First-principles data

1. Na₂NbAsO₆ [R32]: PBE0 theoretical electronic band gap 3.93 eV
2. IrNi₃Si₄ [Pm]: DFT (LDA) (remark: doubtful: it includes the strain energy of another functional's geometry) heat of formation -0.60 eV atom⁻¹
3. In₅Sn [C2/m], (010) in-plane biaxial strain of +1.5%: LAK average DOS within approximately ±0.2 eV of the Fermi level 0.467 states/eV per atom
4. Li₃SbO₄ [I4/mmm], ε_biax = +2.4% in the (001) plane, all other strains zero: DFT-PBEsol mean nearest-neighbour (NN) spacing 2.043 angstrom, d_min(Sb–first shell) 1.910 angstrom, maximum distance from Sb to its first-shell neighbors 2.118 angstrom
5. MoHfCN [R3m], keeping the TiHfCN lattice: MS2 average DOS within approximately ±0.2 eV of the Fermi level 0.356 states/eV per atom, Fermi-surface average of v_F 5.494 10⁵ m/s
6. anti-CdCl2-type Cs₂O [R3̄m], (0001) in-plane biaxial strain of +2.4%: DFT-r2SCAN strain energy 2.939 meV/atom, mean in-plane stress (negative in compression) 0.554 GPa
7. Ba₂Ti₂O₅S [Pmm2]: DFT-PBE atomic volume 15.7 Å^3/atom
8. In₂AlAs₂Sb [Imm2], +2.4% [001] uniaxial strain: r2SCAN+rVV10 strain energy 2.729 meV/atom, axial stress under uniaxial loading (tensile positive) 1.334 GPa
9. Co₃Ni₃Cd₂C₂ [P4mm], (110) in-plane biaxial strain of +1.5%: DFT-PBEsol magnetic moment per atom 0.11 μ_B/atom
10. ScBN₂ [Aem2]: rev-vdW-DF2 average DOS within approximately ±0.2 eV of the Fermi level 0.050 states/eV per atom
11. Cd₂BeSe₃ [P3m1]: DFT-PBE (remark: doubtful: it includes the strain energy of another functional's geometry) heat of formation -0.56 eV atom⁻¹
12. GeSe, 2D slab: DFT-PBEsol lowest optical-branch frequency at the BZ center (negative for an imaginary mode) 70.64 cm-1
13. VN [P63mc]: DFT-PBE ρ 5.022 g/cm3, mean nearest-neighbour (NN) spacing 1.868 angstrom, lattice constant a 3.009 angstrom, lattice parameter c 5.478 angstrom, d_min(V–any atom) 1.868 angstrom [experiment: VN (face-centred cubic, Fm-3m): density 6.1 g/cm³]
14. cubic antiperovskite Ca₃PbO: DFT-r2SCAN lattice constant a 4.846 angstrom, ρ 5.011 g/cm3, mean nearest-neighbour (NN) spacing 2.624 angstrom [experiment: a = 4.847 Å (antiperovskite)]
15. SnGe₃ [P3m1], (112̄0) in-plane biaxial strain of +0.5%: DFT (LDA) atomic volume 25.2 Å^3/atom
16. K₂PbZnAs₂ [P6̄m2]: PBE+D3 atomic volume 31.6 Å^3/atom
17. InTe [P6₃/mmc], +1.5% [112̄0] uniaxial strain: PET-OMAD-S+D3(BJ) (machine-learned potential) atomic volume 33.1 Å^3/atom [experiment: unstrained InTe (Fm-3m): volume 29.22 Å³/atom (diffraction)]
18. WMoTe₄ [P6̄m2], P = 2 GPa: GW (G0W0 from PBEsol) theoretical smallest valence-to-conduction band gap at the same k-point 1.248 eV
19. Li₂ZrSO₆ [R3]: PET-OMat-S+D3(BJ) (machine-learned potential) atomic volume 9.2 Å^3/atom
20. TiCrP [P6̄2m], P = 15 GPa: DFT-r2SCAN relative volume variation -5.890 %
21. CdMg₅Te₆ [C2], +2% strain along [010], no Poisson relaxation: HSE06@PBE theoretical smallest valence-to-conduction band gap at the same k-point 1.779 eV
22. Co₆TaGeSi [P6̄], ferromagnetic: DFT-PBEsol average DOS within approximately ±0.2 eV of the Fermi level 1.106 states/eV per atom, spin polarization near E_F -26.16 %, largest local magnetic moment (spin contribution) 0.556 μB
23. PbHfO₃ [Amm2]: DFT-PBE theoretical electronic band gap 2.68 eV [experiment: PbHfO3 (perovskite, Pbam): band gap 3.4 eV (optical measurement)]
24. MnPO₄ [Cmcm], ε_biax = +2% in the (001) plane, all other strains zero: DFT-PBEsol magnetic moment per atom 0.67 μ_B/atom